tetragonal V4CrSi3 (I4/mcm) by SevenNet-0 (machine-learned potential) -> G_Hill 47.02 GPa, Hill-averaged Young's modulus 130.1 GPa, C11 269.6 GPa, C12 156.1 GPa, C13 137.8 GPa, C33 265.1 GPa
CsTlZn2Sb2 (P-3m1) by GGA-PBEsol -> calculated minimum direct band gap 0.187 eV
Cd3Mg2Se4Te (R3m) by GGA-PBEsol -> average volume per atom 28.6 Å^3/atom
rhombohedral Mo3Ru2Cu3 (R32) by MACE-MPA-0 (machine-learned potential) -> G_Hill 59.17 GPa, Hill-averaged Young's modulus 164.1 GPa, C11 320.8 GPa, C12 204.2 GPa, C13 212.2 GPa, C33 270.6 GPa
Y4C3 (I-43d), at 4.5 GPa by HSE06 -> average volume per atom 16.5 Å^3/atom
CsIn3 (I-4m2) by HSE06 -> calculated VBM–CBM gap 0.22 eV
CaNiSi2 (Cmcm) by HISS -> D(E) averaged from about 0.2 eV below to about 0.2 eV above EF 0.276 states/eV per atom, G_Hill 62.07 GPa, Hill-averaged Young's modulus 155.5 GPa, VRH Poisson's ratio 0.253, longitudinal wave speed cL in a polycrystal 6.928 km/s, polycrystalline shear wave velocity 3.986 km/s
Be2STe (I-42d) by TASK (remark: doubtful) -> conduction-band effective mass 0.34 m_0
rhombohedral CSi7 (R-3m) by PET-OMat-S (machine-learned potential) -> average volume per atom 18.7 Å^3/atom
CaIn2Te4 (I422), -4.5% biaxial strain in the (001) plane, other dimensions held by r²SCAN -> directional harmonic mean hole mass ⟨1/mh*⟩⁻¹ 0.425 m_0, strain energy 29.95 meV atom⁻¹, average in-plane normal stress (+ tensile, − compressive) -3.433 GPa
CaSnBr4 (C2/m) by rev-vdW-DF2 -> B0 16 GPa
orthorhombic Pb2Al2O5 (Immm) by r²SCAN -> conduction-band effective mass 0.70 m_0
FeIn2SnO6 (R-3), spins alternating (10-11) planes by HISS -> magnetic moment per atom 0.00 μB/atom
tetragonal Sc3Ru2Ga (P4/mmm), +1% biaxial strain in the (001) plane by r²SCAN -> average volume per atom 17.3 Å^3/atom
monoclinic NbMnSe5 (P2_1/m) by r2SCAN+rVV10 (remark: not the ground state) -> calculated VBM–CBM gap 0.00 eV
tetragonal CoCu4Al2 (I4mm) by BEEF-vdW -> enthalpy of formation 0.04 eV per atom
hexagonal SrTi2HfO6 (P-6m2), on the lattice of SrAl2HfO6 by PBEsol+DMFT -> calculated VBM–CBM gap 0.00 eV
MgZnS2 (Pmc21), -2.4% uniaxial strain along [010] by r²SCAN -> average volume per atom 20.9 Å^3/atom
tetragonal CsKNa2Zn4P4 (I4mm) by M06-SX -> calculated minimum direct band gap 1.090 eV
tetragonal MgTaOs2 (P4/mmm) by PBEsol+SOC -> C13 142.5 GPa, C33 276.4 GPa, C44 113.4 GPa, VRH Poisson's ratio 0.280, longitudinal wave speed cL in a polycrystal 4.721 km/s, polycrystalline shear wave velocity 2.611 km/s
orthorhombic Sn2H6Cl5SeTa (Cmc2_1) by PET-MAD-S 1.6+D3(BJ) (machine-learned potential) -> softest optical mode frequency at q = 0 (negative if unstable) 21.23 cm^-1
trigonal NbMo2S3Se3 (P3m1) by LDA -> D(E) averaged from about 0.2 eV below to about 0.2 eV above EF 0.310 states/eV per atom
orthorhombic GeS (Pnma), +5.4% shear strain between [010] and [001] by HLE16 -> calculated minimum direct band gap 1.752 eV [expt.: unstrained GeS (Pnma): smallest direct gap = 1.7 eV (single crystal, 20 K, photoreflectance)]
monoclinic OsRuFe2P4 (Pm) by LDA (remark: doubtful: it includes the strain energy of another functional's geometry) -> enthalpy of formation -0.61 eV per atom